First-principles data

## SbTe₃ in P4/mmm, (112) surface
r2SCAN+rVV10 results
surface energy: 0.36 J m-2

## Mg2VSbO6 in R3
r2SCAN+U results
calculated minimum vertical gap between the valence and conduction bands: 1.67 eV

## Ti2InN in P63/mmc
phonons alone in r2SCAN, at 300 K results
electronic mean free path ℓ at T = 300 K from r²SCAN, with any spin–orbit coupling correction included: 6.5 nm
phonon contribution to the electrical resistivity at 300 K at the r2SCAN level, with any spin-orbit coupling (SOC) correction included: 33.76 μΩ·cm

## Zr2Ni2In in P4/mbm
r2SCAN results
current spin polarisation (positive for majority spin): 0.00 %
min. plasma freq. over all directions: 2.37 eV
maximum directional plasma frequency ω_p,max: 4.98 eV
resistivity scaling figure of merit ρ_0 × λ: 16.1 10⁻¹⁶ Ω m²
product of bulk resistivity and mean free path along the most favourable axis: 8.3 10⁻¹⁶ Ω m²
ρ_0λ along the worst transport axis: 30.4 10⁻¹⁶ Ω m²

## Fe₄Ni in R3̄m
PBEsol results
e-ph-limited resistivity at 300 K, minimised over current direction: 5.89 μΩ·cm
mean spin polarization of the phonon-limited electrical conductivity: 88 %
abs(mean current spin polarization), e–ph scattering only: 88 %
highest spin polarisation of the phonon-limited conductivity along any direction: 89 %

## Hf₃ZrO in P1̄, (1̄11) surface
r2SCAN results
WF: 3.31 eV

## kagome-staircase nickel orthovanadate, (111) surface
r2SCAN results
surface energy: 1.15 J m-2

## α-trimagnesium diantimonide
r2SCAN+rVV10 results
volume per atom: 25.9 Å³ per atom
expt.: volume 26.18 Å³/atom (diffraction)

## CaAs₂P in P1̄
r2SCAN results
remark: without scattering by electrons
r2SCAN phonon thermal conductivity in the a direction at 300 K from Boltzmann transport theory: 2.60 W m-1 K-1
b-axis κ_l at T = 300 K obtained by solving the BTE with the r²SCAN functional: 3.18 W m-1 K-1
κ_L along c at 300 K (r2SCAN-BTE): 4.33 W m-1 K-1
lattice contribution to the thermal conductivity at 300 K (directional average, single isotope per element, r2SCAN + BTE): 3.29 W m-1 K-1
largest eigenvalue of κ_lat (r2SCAN, phonon BTE, T = 300 K): 4.38 W m-1 K-1

## Hf4CO in P-3m1
r2SCAN+rVV10 results
volume per atom: 15.7 Å³ per atom

## Al₂Te₃ (dialuminum tritelluride) in Cc
r2SCAN results
total magnetic moment per atom: 0.00 μB/atom

## r-boron monosulfide
r2SCAN+rVV10 results
crystallographic density D_x: 2.60 g/cc
decomposition energy (negative if stable): -42 meV/atom
crystal binding energy relative to isolated atoms: 5.15 eV/atom

## rock salt indium mononitride in Fm3̄m
HSE06 results
remark: or more
HSE06 minimum direct CB1–CB2 splitting near the CBM: 3 eV
smallest HSE06 direct gap between the first and second conduction bands near the band edge (up to 5 eV): 5.00 eV

## AgMg₂InTe₄ in I4̄2m
HSE06 results
total magnetic moment per atom: 0.00 μB/atom

## LaNiB₃O₇ in Cmme
r2SCAN+U results
highest Γ-point phonon frequency without LO–TO splitting: 1169 cm⁻¹
fraction of the total IR intensity in the strongest line: 30 %
band strength A of the most intense infrared absorption: 3281 km/mol per formula unit
volume-normalized sum of all IR mode intensities: 100.56 km/mol per Å³
ν (strongest IR line): 1169 cm⁻¹

## Cd₄Ge₂O₇(O₃) in Imm2
r2SCAN results
total magnetic moment per atom: 0.00 μB/atom

## KRhAs in P4/nmm
r2SCAN with the coupling to phonons results
linear specific heat coefficient γ_el (r2SCAN, incl. any SOC correction): 5.60 mJ/(mol K²)

## GdBO₃ (gadolinium orthoborate) in C2/c
HSE06, on the structure from r2SCAN, of the electrons alone, at long wavelengths results
optical birefringence: 0.015
n: 1.821
expt.: GdBO3 (phase not stated): refractive index 1.822 (at 589 nm, middle principal value)

## Ga4Se3S in P63mc
HSE06, with r2SCAN's spin-orbit correction results
calculated photodiode band gap: 1.96 eV

## Y2HfS5 in Pnma
r2SCAN+rVV10 results
rigidity modulus: 52 GPa
elastic modulus (E): 131 GPa

## delafossite CuGaO2 in R-3m
r2SCAN+rVV10 results
rigidity modulus: 66 GPa
elastic modulus (E): 178 GPa

## Cu₂NiO₃ in Pmmn
Boltzmann equation in r2SCAN+U results
proportion of κ_lat due to intermode phonon tunnelling at 300 K (Boltzmann transport, r²SCAN+U): 1.78 %
mean fractional phonon linewidth ⟨Γ/ω⟩ at T = 300 K from r²SCAN+U: 1.5 %

## CdSnSbP in Cc
HSE06 results
calculated band gap: 0.52 eV

## BaIn2As2 in P2/m, (210) surface
r2SCAN results
ionization energy: 3.67 eV

## CdI2-type silicon(IV) sulfide
r2SCAN+rVV10 results
rigidity modulus: 33 GPa
elastic modulus (E): 79 GPa

## Ca2MgBi2 in Cmc21
r2SCAN results
total magnetic moment per atom: 0.00 μB/atom

## Ba₄Hf₃O₁₀ in I4/mmm
PBE0 results
clamped-ion dielectric permittivity ε(∞): 3.98
lowest Γ-point optical vibrational wavenumber: 52 cm⁻¹
highest zone-centre phonon wavenumber with the longitudinal-optical (LO) correction: 716 cm⁻¹

## tetradymite-type Sb₂Te₂Se
r2SCAN with spin-orbit coupling results
E_inv (r2SCAN, negative for inverted bands): -0.02 eV

## CuBeGaSe₃ in Cc, (101) surface
r2SCAN results
surface energy: 0.43 J m-2

## TlZnGaO4 in R3m
Boltzmann equation in the hybrid HSE06 results
relative weight of the Wigner coherence term in κ_lat at 300 K (BTE with the HSE06 hybrid functional): 2.00 %
max-to-min anisotropy ratio of the phonon thermal conductivity at 300 K from HSE06 BTE calculations: 1.32
lowest directional lattice thermal conductivity at 300 K from the Boltzmann transport equation with HSE06: 11.61 W m-1 K-1
mean relative phonon linewidth at 300 K (BTE, HSE06): 2.10 %
average lattice thermal conductivity at 300 K from the Boltzmann transport equation (HSE06): 14.07 W m-1 K-1
average lattice thermal conductivity at 300 K for a grain size of 20 nm (HSE06): 4.04 W m-1 K-1

## Zn(IO₃)₂ (zinc iodate) in P2₁
r2SCAN+U results
total magnetic moment per atom: 0.00 μB/atom

## Pb3Sb8 in R-3m, wavelength: 633, thickness: 10
r2SCAN results
color coordinate b*: 1
C*: 1
integrated solar absorptance A_sol of an optically flat surface: 20 %
visible light transmittance of a film 10 nm thick: 11 %
spectral width of the hyperbolic region: 0.00 eV
difference in reflectivity between polarization directions at a wavelength of 633 nm: 3 points